Calculated properties

r2SCAN predicts that K₂Ba₂Pt (space group R-3m, rhombohedral) has an average volume per atom of 57.0 Å³/atom.

r2SCAN gives Tb₆MgO₆Cl₈ (space group P-3m1, trigonal) an average volume per atom of 20.7 Å³/atom.

r2SCAN gives BaAuGe (space group P6₃/mmc, hexagonal) an average volume per atom of 28.2 Å³/atom.

r2SCAN predicts that LiC₃ (space group P6/mmm, hexagonal) has an average volume per atom of 7.4 Å³/atom.

r2SCAN predicts that Zn₂GaTaN₄ (space group I-4, tetragonal) has an average volume per atom of 12.2 Å³/atom.

r2SCAN+rVV10 predicts that Sr₃ZrBi₅ (space group P6₃/mcm, hexagonal) has an average volume per atom of 31.7 Å³/atom.

r2SCAN predicts that Cu3VO4 (space group Cm) has an average volume per atom of 11.2 Å³/atom.

r2SCAN+rVV10 gives magnesium selenite (space group Pnma, orthorhombic) an average volume per atom of 11.2 Å³/atom.

r2SCAN gives orthorhombic copper diselenide an average volume per atom of 19.6 Å³/atom. As measured, it has a volume of 19.43 Å³/atom (diffraction).

r2SCAN gives Cu₂CoRhO₄ (space group P-3m1, trigonal) an average volume per atom of 10.7 Å³/atom.

LDA gives RhTe3 (space group C2/m) an average volume per atom of 25.1 Å³/atom.

r2SCAN predicts that ZrVSb (space group I4/mmm, tetragonal) has an average volume per atom of 19.5 Å³/atom.